Simulation summary

Within GGA-PBE, tetragonal nickelous oxide in P42/mmc, No. 131 is found to have a density of 6.168 g/cm3, a mean nearest-neighbour (NN) spacing of 1.891 Å, an a-axis length of 2.832 Å, a cell parameter along the c axis of 5.015 Å and an average Ni-site bond length (4 nearest neighbors) of 1.891 Å. Measurements on NiO (bunsenite, Fm-3m) find a density of 6.898 g/cm³ (mineral, specific gravity).
hexagonal MoSn2 in P6222, No. 180 was studied in DFT-LDA, where its density equals 9.863 g/cm3, its mean nearest-neighbour (NN) spacing equals 2.859 Å, its a-axis length equals 5.143 Å, its cell parameter along the c axis equals 7.351 Å and its average Sn-site bond length (14 nearest neighbors) equals 3.107 Å.
Within rev-vdW-DF2, cubic germanium(II) fluoride in Fm-3m, No. 225 is found to have a V/N of 13.8 Å³/atom. Experiment gives GeF2 (P212121) a volume of 16.73 Å³/atom (diffraction).
Within PET-OMat-S (machine-learned potential), orthorhombic Pb3STe2 in Cmcm, No. 63 is found to have a maximum phonon frequency at Γ (simulation cell) of 174.9 cm⁻¹ and a total-energy difference E − E(ordered I4/mmm) of -2.939 meV per atom.
Within GGA-PBE, orthorhombic Nb5Ru7TiW in Amm2, No. 38 is found to have a density of 10.57 g/cm3, a mean nearest-neighbour (NN) spacing of 2.646 Å, an a-axis length of 3.046 Å, a b of 4.460 Å, a cell parameter along the c axis of 32.46 Å and an average W-site bond length (8 nearest neighbors) of 2.655 Å.
orthorhombic CuSScTe in Pmm2, No. 25 (-3% uniaxial strain along [001], other dimensions held) was studied in PET-OMat-S (machine-learned potential) (remark: without LO-TO splitting), where its highest Γ-point phonon frequency equals 385 cm⁻¹.
Within MACE-MPA-0 (machine-learned potential), tetragonal HfO9Sn2Sr3 in P4/mmm, No. 123 is found to have a formation energy per atom of -2.74 eV per atom.
orthorhombic Pt3Sn2Zn3 in Pmm2, No. 25 (-2% uniaxial strain along [100]) was studied in MACE-MPA-0 (machine-learned potential), where its V/N equals 17.1 Å³/atom.